Simulation summary

PET-MAD-S 1.6 (machine-learned potential) predicts that a neutral missing Ta atom (VTa) (3-fold site) in Ta3Mo3Al2C4 [P-3m1, trigonal] (48-atom supercell, elemental reference states) has a formation energy of 3.19 eV.
r²SCAN gives the (11-20) surface of V6WO12 [R-3] (8.9 Å film) a surface energy of 1.00 J/m².
SG4 predicts that Ga4B2As3Sb3 [P3m1, trigonal] has an elastic constant C33 of 151.1 GPa, an elastic constant C44 of 32.02 GPa, a Poisson's ratio (Hill average) of 0.303 and a Vickers hardness (empirical estimate) of 4.558 GPa.
EV93 predicts that the (101) surface of IrO2 [P42/mnm] (12.9 Å film) has a density of states within about 0.2 eV of the Fermi level of 0.537 states/eV per atom.
PBEsol gives Co11Pb3Si2 [P4/mmm] a volume of 12.5 Å³ per atom.
MS-B86bl predicts that RbLi2AsCl6 [R-3, rhombohedral] has an electron effective mass of 1.40 electron masses.
rev-vdW-DF2 predicts that a slab cut parallel to the (001) plane of Ba3Au2Ge4 (~9 Å thick, indexed on the ordered crystal's axes) has a density of states within about 0.2 eV of the Fermi level of 0.715 states/eV per atom.
PBEsol predicts that Na2Li2NpO5 [Cm, monoclinic] has a volume of 11.6 Å³ per atom.
PBEsol gives a Si substitutional on Sb (SiSb) in BiSbTe [Pnma, orthorhombic] (substituted fraction x = 1/8) a substitution energy of 0.97 eV.
PBEsol predicts that Zr4NbGa3 (101) [I4/mcm, tetragonal] (11.7 Å thick film) has a work function of 3.77 eV.
r²SCAN predicts that an In substitutional on Pb (InPb) in a sheet of PbZnSeTe (substituted fraction x = 1/9) has a lattice constant a of 4.260 Å, a height between the outermost atoms of 5.057 Å, a mean distance from the doped site to its 4 nearest neighbours of 2.689 Å and a change in area per atom of -0.306 %.
PET-OMat-S (machine-learned potential) predicts that HgBiAs (11-20) [P3m1, trigonal] (4.1 Å thick film) has a surface energy of 0.17 J/m².
r2SCAN+SOC gives BaAgSi (100) [Immm, orthorhombic] (4.5 Å thick film) (remark: doubtful) a density of states within about 0.2 eV of the Fermi level of 0.546 states/eV per atom.
PBEsol gives Pd9Al2Bi [P4/mmm, tetragonal] a density of states within about 0.4 eV of the Fermi level of 0.566 states/eV per atom.
r2SCAN+D3(BJ)-ATM gives In3GaP4 (100) [I-42m, tetragonal] (8.7 Å thick film) an ionization energy of 5.49 eV.
r²SCAN gives HfZn8 (110) [I4/mmm, tetragonal] (11.7 Å thick film) a density of states within about 0.2 eV of the Fermi level of 0.370 states/eV per atom.
optB88-vdW predicts that the neutral Te self-interstitial (Te_i) in BaMo6Te8 [R-3, rhombohedral] (30-atom supercell, elemental reference states) (remark: doubtful: it includes the strain energy of another functional's geometry) has a formation energy of 2.20 eV.
r²SCAN predicts that a vanadium substitutional on Nb in Zr3Nb2MoN6 [P-6m2, hexagonal] (substituted fraction x = 1/8) has a density of states within about 0.4 eV of the Fermi level of 0.442 states/eV per atom.
SCAN predicts that Cs4RhO4 [C2/m, monoclinic] has a calculated band gap of 1.04 eV.
r2SCAN+rVV10 predicts that MoVSe2Te2 [Pm, monoclinic] has a mean spacing of the layers of 6.782 Å.
LDA predicts that a neutral missing Zn atom (VZn) (site 2 of 2) in NiCu7Zn4 [P-1, triclinic] (24 atoms per supercell) has a density of states within about 0.4 eV of the Fermi level of 0.355 states/eV per atom.
BEEF-vdW gives a neutral B interstitial (B_i) in Sr2Rh5Zn5 [Pmmm, orthorhombic] (24 atoms per supercell) a density of states within about 0.4 eV of the Fermi level of 0.533 states/eV per atom.
In experiments on CaAgSb (Pnma), a = 7.708, b = 4.59, c = 8.393 Å (diffraction, on the paper's own axes). PBEsol gives CaAgSb [Pnma, orthorhombic] a lattice constant a of 7.582 Å, a lattice constant b of 4.553 Å, a lattice constant c of 8.331 Å, a density of 6.229 g/cm³, a mean distance to the nearest neighbour of 2.930 Å and a shortest distance between two atoms of 2.820 Å.
In experiments on V6C5 (phase not stated), the band gap is 0 eV (metallic, no gap). r²SCAN predicts that monoclinic V6C5 [C2/m, monoclinic] has a calculated band gap of 0.00 eV.
r²SCAN gives RhPt (110) [I41/amd, tetragonal] (5.4 Å thick film) a mean distance to the nearest neighbour of 2.606 Å, a distance between the film's outermost nuclei of 3.981 Å and a shortest distance between two atoms of 2.579 Å.
WC predicts that YAl3O6 (100) [C2/c, monoclinic] (9.6 Å thick film) has an electron affinity of 2.40 eV.
MACE-MPA-0+D3(BJ) (machine-learned potential) gives a Ge substitutional on P (GeP) (site 1 of 7) in Ga7AlP7As [Cm, monoclinic] (substituted fraction x = 1/14) a substitution energy of 1.21 eV.
HSE12s gives BaSr3Zn2 [C2/m] a density of states within about 0.4 eV of the Fermi level of 1.030 states/eV per atom.
Measurements on undoped CuI (γ, F-43m) find a band gap of 3.1 eV (direct). rVV10 gives S substituting for I in CuI [P-3m1] (1 in 18) a calculated widest gap near the Fermi level of 1.254 eV and a calculated gap between filled and empty levels of 0.000 eV.
r²SCAN gives SrCaMg4O6 [C2/m, monoclinic] a mean distance from Sr to its 8 nearest neighbours of 2.641 Å and a mean distance from Ca to its 8 nearest neighbours of 2.630 Å.
rev-vdW-DF2 predicts that TaNbS4 [Pm, monoclinic] has a calculated band gap of 0.00 eV.
LDA gives a Pb substitutional on Tl (PbTl) in Rb2NaTlF6 [Fm-3m, cubic] (substituted fraction x = 1/4) a net spin moment of the cell of 0.988 μB and a largest spin moment on one atom of 0.275 μB.